Computed values

Q: What does GGA-PBE give for a (112̄0)-oriented RhPt surface [No. 166] (t_film = 9.7 Å)?
A: The surface formation energy is 2.10 J/m^2.

Task: estimate the r2SCAN meta-GGA result for In₂Si₂₅C₂₇ [No. 44] (middle pair) (remark: doubtful).
Answer: defect–defect interaction energy (negative if attractive) -0.279 eV

Q: What does GGA-PBE give for MnVSi₂ [No. 4]?
A: The density of states N(E) averaged over approximately E_F ± 0.2 eV is 0.753 states/eV per atom, the electron spin polarization in an energy window around E_F is 4.72 % and the maximum spin magnetic moment on a single atom is 0.834 μ_B.

Task: estimate the r2SCAN meta-GGA result for Sr3AsBr3 [Pm-3m].
Answer: theoretical density 3.915 g/cc, average nearest-neighbor distance 3.128 Å, a-axis lattice constant 6.257 Å and mean Sr–neighbor distance (6 nearest neighbors) 3.128 Å

Q: What does GGA-PBE give for a (110)-oriented gallium arsenide surface (t_film = 22.4 Å)?
A: The electron affinity χ is 4.31 eV.
In experiments on it, the electron affinity is 4.07 eV (single crystal, (110) face, photoelectric threshold minus gap).

Task: estimate the GGA-PBEsol result for α-tin [No. 227].
Answer: mean atomic volume 35.0 Å³ per atom
Experimentally, it has a volume of 34.19 Å³/atom (diffraction).

Task: estimate the HSE06 hybrid DFT result for the (11-20) surface of ScGaN2 [P3m1] (6.7 Å film).
Answer: electron affinity χ 2.07 eV

Q: What does HSE06@PBE give for the (11-20) surface of CdZnS2 [P3m1] (5.9 Å film)?
A: The calculated band gap is 3.33 eV.